Computed values

cubic Cl₆CsPtRb (F4̄3m, No. 216)
functional: GW (G0W0 from PBE)
theoretical E_g^dir: 4.262 eV

PtS₈Sn₂V, freestanding sheet, in-plane ε_xx = ε_yy = -0.8%
functional: PET-OMat-S (machine-learned potential)
energy relative to the unstrained structure: 1.260 meV per atom
average in-plane stress σ_2D (+ tensile, − compressive): -0.682 N/m

orthorhombic AuCu₄Pd₃ (Pmm2, No. 25), -2% strain applied along the [001] axis
functional: PBEsol
unit-cell parameter a: 3.864 Å
lattice parameter b: 5.316 Å
unit cell dimension c: 5.168 Å
crystallographic density D_x: 12.05 g cm⁻³
average nearest-neighbor distance ⟨d_NN⟩: 2.545 Å
distance from copper to the closest atom in its first coordination shell: 2.521 Å

monoclinic AlB₂GaN₄ (Cm, No. 8)
functional: r2SCAN
conduction-band effective mass: 0.62 m_0

orthorhombic NbO₆Pb₂Sc (Pmm2, No. 25), +1% strain applied along the [010] axis
functional: r2SCAN
maximum first-shell O–neighbour separation r_max: 2.257 Å
avg. transverse strain ε_T: -0.355 %

tetragonal AsMn₂Na₂Sb (P4mm, No. 99), uniaxial strain ∥ [110]: +2.4%, transverse dimensions constant
functional: PBEsol
remark: doubtful: the gap is so narrow that the bands may be inverted
hole effective mass (harmonic mean over directions): 0.442 m_0

orthorhombic boron nitride (Fmm2, No. 42), biaxial ε_∥ = +1.5%, (010) plane
functional: rev-vdW-DF2
remark: without LO-TO splitting
top zone-centre optical mode: 1266 cm^-1
measured: unstrained BN (hexagonal, AA' stacking, P63/mmc): highest zone-centre phonon = 1367 cm⁻¹ (infrared spectroscopy)

monoclinic FeKSSe (Cc, No. 9), biaxial ε_∥ = +3.6%, (001) plane
functional: PBEsol
remark: not the ground state
atomic volume: 25.4 Å^3/atom

trigonal Cu₂GaO₄Sc (P3̄m1, No. 164), +1.6% strain applied along the [0001] axis
functional: PBEsol
ε(0): 12.2

tetragonal Mg₂N₄SiSn (I4̄, No. 82)
functional: PBEsol
lowest Γ-point phonon frequency excluding acoustic modes (imaginary reported as negative): 225.7 cm^-1

trigonal C₆Si₅Sn (P3m1, No. 156), -3% strain applied along the [11̄00] axis
functional: GFN1-xTB (tight binding)
theoretical bandgap: 1.73 eV

tetragonal BaCa₄Si₃ (P4/mmm, No. 123)
functional: SevenNet-l3i5 (machine-learned potential)
Hill shear modulus: 18.97 GPa
E_Hill: 48.74 GPa
stiffness matrix element C11: 62.22 GPa
stiffness matrix element C12: 26.59 GPa
stiffness matrix element C13: 26.37 GPa
stiffness matrix element C33: 56.84 GPa

tetragonal hafnium(IV) oxide (P4₂/nmc, No. 137), -0.5% strain applied along the [001] axis
functional: PBE
avg. transverse strain ε_T: 0.049 %

orthorhombic AlGa₄P₅ (Imm2, No. 44), biaxial ε_∥ = -1%, (010) plane
functional: HSE06@PBE
theoretical E_g^dir: 2.286 eV

α-quartz silicon(IV) oxide (P3₂21, No. 154), at 5 GPa
functional: Tersoff (force field)
atomic volume: 12.9 Å^3/atom
measured: SiO2 (P3221) at ambient pressure: volume = 13.03 Å³/atom (diffraction)

monoclinic CN₄Sn₂ (Pm, No. 6)
functional: r2SCAN
remark: doubtful: it includes the strain energy of another functional's geometry
ΔH_f: 0.70 eV per atom